Calculated properties

crystal, symmetry, system, theory, result, measured
SrPdO3, C2/m, -1% biaxial strain in the (010) plane, PBEsol, calculated lowest direct bandgap 1.667 eV, -
Ag2ZnGeS3Se, Cm, -, HSE06, calculated lowest direct bandgap 1.418 eV, -
Cd₄SeTe₃, Pmm2, -, DD-RSH-CAM+SOC, calculated lowest direct bandgap 1.404 eV, -
CaMg2Sb2, P-3m1, at 8 GPa, HSE06@PBE, calculated lowest direct bandgap 2.052 eV, -
γ-Si3N4, Fd-3m, +1.8% shear strain between [001] and [110], r2SCAN, calculated lowest direct bandgap 3.832 eV, "unstrained Si3N4 (cubic spinel, Fd-3m): band gap = 4.8 eV (powder, soft X-ray absorption and emission spectroscopy)"
Li3GaP2O8, C2/m, -, MGGAC, calculated lowest direct bandgap 5.838 eV, -
MgSbO2F, P21/m, "+2% uniaxial strain along [001], other dimensions held", r²SCANh, calculated lowest direct bandgap 4.841 eV, -
AlB₂N₃, I4̄m2, -, TASK, calculated lowest direct bandgap 4.725 eV, -
Sn2HfSiO8, C2/m, -, DD-r²SCANH, calculated lowest direct bandgap 5.493 eV, -
Tl₂CdZnF₆, Fm3̄m, in the unit cell of Cs₂CdZnF₆, evGW0@r²SCAN, calculated lowest direct bandgap 7.212 eV, -
Pb₂LaNbO₆, I4/m, in the unit cell of Ba₂LaNbO₆, HSE06, calculated lowest direct bandgap 2.965 eV, -
Al3Ga2Sb2As3, Cm, +0.5% biaxial strain in the (001) plane, HSE06, calculated lowest direct bandgap 1.691 eV; strain energy 0.491 meV/atom; ⟨σ_∥⟩ (tension positive) 0.620 GPa, -
gamma-TaNO, -, (001) in-plane biaxial strain of -0.8%, HSE06, calculated lowest direct bandgap 3.675 eV, "unstrained TaNO (C2/m): smallest direct gap = 2.59 eV (powder, optical)"
B₂Ga₂Al₃As₇, R3m, -, PBEsol0, calculated lowest direct bandgap 1.704 eV, -
LaH₂I, P3̄m1, sheared by +5.4% between the [112̄0] and [0001] axes, HSE06+D3, calculated lowest direct bandgap 3.480 eV; strain energy 0.783 meV/atom; σ_shear 0.216 GPa, -
rock-salt BaO, Fm-3m, -, HSE06, calculated lowest direct bandgap 3.280 eV, "smallest direct gap = 3.98 eV (NaCl type, single crystal, 2 K, direct gap at X point)"
MoSTe, R3m, (0001) in-plane biaxial strain of +2%, B1WC, calculated lowest direct bandgap 1.936 eV, -
MgSiO₃ post-perovskite, Cmcm, +2% strain applied along the [010] axis, r2SCAN, calculated lowest direct bandgap 5.806 eV, "unstrained MgSiO3 (enstatite, Pbca): band gap = 8.8 eV (300 K, normal-incidence specular reflectance)"
ZrPtS₂Se₂, P3m1, in the unit cell of TiPtS₂Se₂, r²SCAN+D3(BJ), calculated lowest direct bandgap 1.133 eV, -
hexagonal InGaO₃, -, -, vdW-DF3-opt2, calculated lowest direct bandgap 1.631 eV, "InGaO3 (β-Ga2O3 type, C2/m): band gap = 3.3 eV (approximate)"
SnPb₂O₄, P1, -, r²SCAN+SOC, calculated lowest direct bandgap 2.374 eV, -
KRbNaBiF₆, F4̄3m, in the unit cell of KRbNaInF₆, r2SCAN, calculated lowest direct bandgap 5.632 eV, -
In₂S₃, Imm2, -, PBEsol+D3, calculated lowest direct bandgap 0.751 eV, "In2S3 (β, I41/amd): smallest direct gap = 2.03 eV (300 K, optical)"
Fr₂CuAgO₄, Amm2, +1% strain applied along the [100] axis, DD-r²SCANH, calculated lowest direct bandgap 4.152 eV, -